In the lab, LiGaS2 (Pna21) shows a volume of 20.01 Å³/atom (diffraction).
Q: What does PBE give for rhombohedral lithium gallium sulfide (space group R-3m)?
A: The volume is 16.9 Å³ per atom.

Task: estimate the PBEsol result for NiAgAl2 (space group R-3m).
Answer: density 6.464 g/cm³, mean distance to the nearest neighbour 2.547 Å, lattice constant a 2.809 Å, lattice constant c 24.87 Å and mean distance from the Al site to its 12 nearest neighbours 2.722 Å

Task: estimate the PBEsol result for tetragonal Sr2AgGaO4 (space group P4/mmm) (sheared by +1.5% between the [110] and [001] axes).
Answer: calculated band gap 1.32 eV

Task: estimate the LDA result for Ge2SnZrO6 (space group Fm-3m).
Answer: calculated smallest direct gap 1.541 eV

Task: estimate the PBE result for CSi2O6 (space group C2).
Answer: transverse speed of sound in a polycrystal 4.803 km/s and elastic Debye temperature 715.2 K

Q: What does LDA give for Ir4CoCu4Al7 (space group Cmm2) (-0.75% biaxial strain in the (100) plane)?
A: The density of states within about 0.4 eV of the Fermi level is 0.440 states/eV per atom, the spin polarisation near the Fermi level is -35.93 %, the largest spin moment on one atom is 1.388 μB, the energy relative to the unstrained cell is 1.720 meV/atom and the mean in-plane stress, positive in tension is -2.783 GPa.

Q: What does LDA give for MoFeGa2Ge2 (space group P-4m2) (+1.6% uniaxial strain along [100])?
A: The density of states within about 0.2 eV of the Fermi level is 0.796 states/eV per atom, the spin polarisation near the Fermi level is -13.13 %, the largest spin moment on one atom is 1.444 μB, the energy relative to the unstrained cell is 0.874 meV/atom and the uniaxial stress, positive in tension is 1.348 GPa.

Q: What does PBE give for IrCo2Ni (space group P4/mmm) (at 12 GPa) (remark: doubtful)?
A: The net magnetic moment is 0.92 μB per atom.

Task: estimate the r²SCAN result for KH2PO3Te (space group Cm) (+2.4% uniaxial strain along [010]).
Answer: volume 16.6 Å³ per atom

Q: What does PBE give for a free-standing 2D crystal of MnBiInTe4?
A: The lattice constant a is 4.278 Å, the mean distance to the nearest neighbour is 2.941 Å and the height between the outermost atoms is 10.71 Å.

Q: What does PBE give for a free-standing 2D crystal of Bi2OSe2?
A: The ionization potential is 5.30 eV.

Q: What does PBE give for MgBa2Ca2Pd3O8 (space group P4/mmm)?
A: The density of states within about 0.4 eV of the Fermi level is 0.303 states/eV per atom.

Task: estimate the r²SCAN result for LaHg2 (space group P6/mmm) (-1% biaxial strain in the (0001) plane) (remark: without LO-TO splitting).
Answer: highest zone-center phonon frequency 124 cm⁻¹

Task: estimate the HSE06 result for antiperovskite Na3OCl ((001) in-plane biaxial strain of +1%).
Answer: calculated smallest direct gap 3.704 eV

Task: estimate the HSE06+D3(BJ) result for monoclinic GeSn2N4 (space group Pm) (under 4 GPa).
Answer: calculated band gap 1.84 eV

Task: estimate the r²SCAN result for orthorhombic ordered PbS0.2Se0.8 (space group Immm) (+1.2% uniaxial strain parallel to [001]).
Answer: calculated band gap 0.60 eV